Crystal	Symmetry	System	Method	Remark	Computed band-gap energy [eV]	experiment
HgInGaS$_4$ (mercury indium gallium sulfide)	No. 82	-	HSE06+D3	-	2.45	HgInGaS4 (phase not stated): band gap 2.3 eV (hexagonal)
Lu$_2$O$_2$S	No. 164	-	r2SCAN	-	3.48	optical gap 4.48 eV (at an unstated temperature, by diffuse reflectance, on a powder)
Li$_3$La$_3$Sb$_4$ (lithium lanthanum antimonide)	No. 220	-	r2SCAN	-	0.48	-
ordered In$_{0.8}$Al$_{0.2}$As	No. 119	start: r²SCAN	GW (G0W0@r2SCAN)	-	0.72	-
CsRbMo$_3$Tc$_3$Sb$_3$Se$_3$	No. 11	-	HSE06	-	0.63	-
Ca$_3$SiO	No. 15	-	r2SCAN+rVV10	-	0.78	Ca3SiO (Pnma): band gap 0.87 eV (powder, diffuse reflectance)
ErTa$_7$O$_{19}$ (erbium tantalum oxide)	No. 188	-	DD-r2SCANH	4f levels left out	5.47	-
TlBH$_4$	No. 216	-	HSE06	-	4.83	-
Fe$_3$ZnC (iron zinc carbide)	No. 166	-	r2SCAN	-	0.00	-
Na3Ge3TaSi2O14	P1	-	HSE06	-	4.93	-
VF$_5$ (vanadium fluoride)	No. 79	-	HSE06	-	5.24	-
K$_2$Na$_6$ThTe$_6$ (potassium sodium thorium telluride)	No. 148	-	r2SCAN+rVV10	-	2.78	-
Na2HgS2	Cmce	-	r2SCAN	-	2.09	-
Tl$_2$GeO$_3$	No. 2	-	HSE06	-	2.64	-
CsLu$_2$CuTeSe$_3$	No. 36	-	r2SCAN+rVV10	-	0.98	-
Bi$_2$Se$_3$ (bismuth selenide)	No. 11	-	r2SCAN+rVV10	-	0.68	Bi2Se3 (phase not stated): band gap 0.3 eV (direct)